tetragonal Cr2 F1 H1 [P-4m2, No. 115] (P = 6 GPa) was studied in PET-OMat-S (machine-learned potential) (remark: not the ground state; doubtful: it relaxed to a cell whose proportions differ from the given one's by over 8%), where its cell volume per atom equals 12.7 Å³ per atom.
Within PBEsol, hexagonal Ge2 Ni6 Si1 [P-6, No. 174] is found to have a cell volume per atom of 11.2 Å³ per atom.
Within rigid-ion Morse (force field), rhombohedral Mg1 Mn1 O6 Ti2 [R3, No. 146] is found to have a cell volume per atom of 10.9 Å³ per atom.
In2GaAlSbAs3 [Pmm2] (-2% uniaxial strain along [010]) was studied in PW91, where its cell volume per atom equals 27.7 Å³ per atom.
Within SevenNet-0 (machine-learned potential), KNaGa2O4 [C2/m] is found to have a cell volume per atom of 11.8 Å³ per atom.
Within PET-OMAD-S (machine-learned potential), cubic Al3 Ga1 N4 [P-43m, No. 215] (+1% biaxial strain parallel to (001)) is found to have a cell volume per atom of 10.8 Å³ per atom.
Within MACE-MPA-0 (machine-learned potential), tetragonal La4 Ni3 O8 [I4/mmm, No. 139] is found to have a cell volume per atom of 14.4 Å³ per atom. In experiments on it, the volume is 13.72 Å³/atom (diffraction).
Within PET-OMat-S (machine-learned potential), cubic Ni2 Sb1 V1 [Fm-3m, No. 225] is found to have a cell volume per atom of 14.0 Å³ per atom.
Within PBEsol, cubic In1 Pr1 Pt4 [F-43m, No. 216] (+1% biaxial strain parallel to (001)) is found to have a cell volume per atom of 18.2 Å³ per atom.
rhombohedral Ga1 In1 N1 Sb1 [R3m, No. 160] was studied in PET-OMat-S (machine-learned potential), where its cell volume per atom equals 22.4 Å³ per atom.
Within GFN1-xTB (tight binding), monoclinic Ge1 N8 Si5 [Pm, No. 6] (-0.75% biaxial strain parallel to (001)) is found to have a cell volume per atom of 11.5 Å³ per atom.
monoclinic Ag4 Cu1 Ni1 Sn2 [Pm, No. 6] (-3.6% biaxial strain parallel to (010)) was studied in PBEsol, where its cell volume per atom equals 16.0 Å³ per atom.